At the HSE level, KAlSb4 (Pnma) shows a theoretical least direct gap of 0.73 eV.

According to HSE, Mg2NbN3 (C2/c) has a theoretical least direct gap of 2.52 eV.

According to r2SCAN+rVV10, Bi4O7 (P-1) has a bulk modulus of 91 GPa. In experiments on Bi4O7 (P-1), the bulk modulus is 101 GPa (synchrotron powder XRD in a diamond anvil cell).

At the r2SCAN's bands fitted to HSE06's (with spin-orbit coupling) level, brownmillerite Sr2In2O5 shows a band gap of the bands used, in HSE06 with spin-orbit coupling of 2.31 eV.

At the HSE06, with r2SCAN's spin-orbit correction level, SrYCuS3 (Pnma) shows a theoretical band gap in the photodiode of 2.23 eV.

According to revTPSS, Ca3AgZn (P21/m) has a formation energy of -0.2 eV/atom.

According to HSE06, with r2SCAN's spin-orbit correction, HgIn2S4 (Fd-3m) has a theoretical band gap in the photodiode of 1.42 eV.

At the ensemble Monte Carlo (on r2SCAN's valleys corrected by HSE06) level, defect chalcopyrite cadmium gallium telluride shows a fall of the electrons' velocity between the field of its maximum and twice that field of 9 %, a maximum drift velocity of electrons of 0.46 10⁷ cm/s, a field at which electrons reach 90% of their maximum velocity of 29 kV/cm, an electron mobility along the field by Monte Carlo of 220 cm²/(V s), a mean energy of electrons at 20 kV/cm of 0.071 eV and a mean velocity of electrons over their first 50 nm at 20 kV/cm of 0.33 10⁷ cm/s.

According to r2SCAN+rVV10, with HSE06's ε∞, Na2MnSnS4 (C2) has a highest vibration at Γ, with the longitudinal shift of 393 cm⁻¹ and a largest principal refractive index of 2.22.

According to r²SCAN, Y6MnBi2 (P-62m) has a shear modulus of 34 GPa and a Young's modulus of 85 GPa.

At the r²SCAN level, MnGa2 (P4/mmm) shows a width of the hyperbolic range of photon energy of 0.00 eV, a chroma C* of 8, a lightness L* of 72, a redness a* of 0.00, a yellowness b* of -8 and a least plasma energy over polarisations of 4.03 eV.

According to AMSET without the carriers' screening of phonons (r2SCAN's bands fitted to HSE06's, with spin-orbit coupling), Cd3O2S (Cc) has a share of polar phonons in the pure crystal's scattering of electrons at 600 K of 89 %, a ratio of the best axis's peak power factor with electrons at 600 K by AMSET to the worst axis's at that doping of 1.1, a peak power factor with electrons at 600 K by AMSET along the best axis of 3.9 μW/(cm K²), a conductivity with 10¹⁹ electrons per cm³ at 600 K by AMSET of 137 S/cm and a mobility with 10¹⁹ electrons per cm³ at 600 K by AMSET of 85 cm²/(V s).

At the r²SCAN level, Fe5Al4 (I4/mmm) shows a mean ε2 of the transitions between bands from 800 to 2500 nm of 39.8, a mean absorption of a small sphere in water from 700 to 1350 nm of 5.7 μm² per μm³ and a mean absorption of a small sphere in water from 400 to 700 nm of 15.2 μm² per μm³.

At the r²SCAN level, Tm3Sc2Al3O12 garnet shows a shear modulus of 94 GPa and a Young's modulus of 240 GPa.

According to HSE, BaNb2O3(AsO4)2 (R-3c) has a theoretical band gap of 4.1 eV.

At the r2SCAN with independent particles and HSE06's gap, where absorption reaches 1 per μm level, BaMnPF (P4/nmm) (gap: HSE06, wavelength: 248, thickness: 500) shows a photon energy at which absorption reaches 1 per μm of 1.91 eV.

At the r²SCAN level, La4Al3O10 (I4/mmm) shows a width of the clear window above the lowest plasmon of 0.08 eV, a width of the hyperbolic range of photon energy of 0.34 eV, a chroma C* of 6, a lightness L* of 39, a redness a* of 1 and a yellowness b* of -5.

At the r2SCAN+U level, YCr(BO3)2 (R-3) (remark: without scattering by spins) shows a lattice thermal conductivity along a at 300 K by the Boltzmann equation in r2SCAN+U of 12.99 W/(m K), a lattice thermal conductivity along b at 300 K by the Boltzmann equation in r2SCAN+U of 12.99 W/(m K), a lattice thermal conductivity along c at 300 K by the Boltzmann equation in r2SCAN+U of 10.69 W/(m K), a lattice thermal conductivity in its best direction at 300 K by the Boltzmann equation in r2SCAN+U of 12.99 W/(m K) and a mean lattice thermal conductivity with one isotope of each element at 300 K by the Boltzmann equation in r2SCAN+U of 12.33 W/(m K).

At the r²SCAN level, the (001) face of niobium oxyphosphate (NbO(PO4)) (P4/n) shows an ionization energy of 9.1 eV.

According to HSE, Gd2Ti2O5Te2 (I4/mmm) has a largest atomic moment of 6.93 μB, a magnetisation of 0.00 T and a lead of parallel spins over the best other order of -2 meV per magnetic atom.

At the HSE level, SrCdSnSe4 (Ama2) shows a density-of-states mass of the holes in HSE06 of 1.18 mₑ, a complexity factor of the holes in HSE06 of 1.4, a hole mass in HSE06, in the lightest direction of 0.64 mₑ, a hole mass in HSE06, in the heaviest direction of 1.30 mₑ, a least vertical distance from the holes' band to the next, near its edge, in HSE06 of 0.07 eV and an assured complexity factor of the holes in HSE06 of 1.2.

According to r²SCAN, monoclinic praseodymium titanate has a density of 5.87 g/cm³ and an energy above competing phases of -33 meV/atom.

At the r²SCAN level, the (100) face of strontium dialuminate (SrAl4O7) (C2/c) shows a surface energy of 1.2 J/m2.

At the r²SCAN level, the (510) surface of Ag7Al3 (C2/m) shows a surface energy of 0.9 J/m2.

According to r²SCAN, Ti6In2O (C2/m) has a bulk modulus of 118 GPa.

At the r2SCAN+U level, Co2Te3O8 (C2/c) shows a lowest optical vibration at Γ of 55 cm⁻¹.

At the r2SCAN+rVV10 level, Ca2Ir2Si (C2/c) shows a volume of 20 Å³/atom. In experiments on Ca2Ir2Si (C2/c), the volume is 20.21 Å³/atom (diffraction).

According to r²SCAN, Y4Ni2InB6 (R-3m) has a bulk modulus of 112 GPa.

According to r2SCAN+U, NaGaW2O8 (C2/c) has a volume of 11 Å³/atom.

At the r2SCAN+rVV10 level, Ti2NbBi (P4/mmm) shows a theoretical band gap of 0.0 eV.

At the r2SCANh level, AcSiS3 (P21/c) shows a net magnetic moment of 0.0 μB/atom.

According to HSE06 with spin-orbit coupling where it matters, averaged at 300 K, over all directions, double perovskite barium indium niobate (carriers: holes) has a mean hole mass in HSE06 of 2.08 mₑ.